Computed values

According to DFT-r2SCAN, La2Ni9Sb (Cmmm) has a magnetic polarization J of 0.071 T and a spin polarization at the Fermi level of -42 %. At the DFT-r2SCAN level, PuNi3-type GdFe3 (R-3m) shows a magnetic polarization J of 0.11 T and a spin polarization at the Fermi level of 54 %. In the lab, it shows a saturation moment per atom of 0.4025 μB (2 K, SQUID magnetometry). At the DFT-r2SCAN level, the lanthanum scandium silicide LaScSi (I4/mmm, tetragonal) shows a magnetic polarization J of 0.15 T and a spin polarization at the Fermi level of 60 %. At the DFT-r2SCAN level, the barium calcium rhodium oxide Ba3CaRh2O9 (P-3m1, trigonal) shows a magnetic polarization J of 0.22 T and a spin polarization at the Fermi level of -100 %. According to DFT-r2SCAN, the barium gallium fluoride Ba2GaF8 (P-1, triclinic) has a magnetic polarization J of 0.072 T and a spin polarization at the Fermi level of -100 %. At the r2SCAN+rVV10 level, the sodium lead plutonium chloride Na2PbPuCl8 (P2/m, monoclinic) shows a magnetic polarization J of 0.14 T. According to DFT-r2SCAN, the copper zinc fluoride CuZnF6 (P-31c, trigonal) has a magnetic polarization J of 0.13 T and a spin polarization at the Fermi level of 100 %. At the DFT-r2SCAN level, Y6RuIn2 (Pmm2) shows a magnetic polarization J of 0.095 T and a spin polarization at the Fermi level of 21 %. At the r2SCAN+U level, the thallium nickel cobalt fluoride Tl2NiCo3F12 (C2/m, monoclinic) shows a magnetic polarization J of 0.13 T. At the DFT-r2SCAN level, intermetallic GdRhIn2 (Cmcm, orthorhombic) shows a magnetic polarization J of 0.99 T and a spin polarization at the Fermi level of 16 %. At the DFT-r2SCAN level, Sr6Mg2In (Fmmm) shows a magnetic polarization J of 0.009 T and a spin polarization at the Fermi level of 3 %. According to r2SCAN+rVV10, the lanthanum tin arsenide La6SnAs4 (Cmcm, orthorhombic) has a magnetic polarization J of 0.030 T and a spin polarization at the Fermi level of -3 %. According to DFT-r2SCAN, the tantalum manganese boride TaMnB (Pmma, orthorhombic) has a magnetic polarization J of 0.10 T and a spin polarization at the Fermi level of -51 %. According to DFT-r2SCAN, intermetallic CoPd2Cu (R3m, rhombohedral) has a magnetic polarization J of 0.54 T and a spin polarization at the Fermi level of -67 %. According to r2SCAN+U, the copper manganese oxide Cu3Mn3O8 (R-3m, rhombohedral) has a magnetic polarization J of 0.65 T and a spin polarization at the Fermi level of 100 %. According to DFT-r2SCAN, intermetallic MnNi4Pt (Cmmm, orthorhombic) has a magnetic polarization J of 1.14 T and a spin polarization at the Fermi level of -48 %.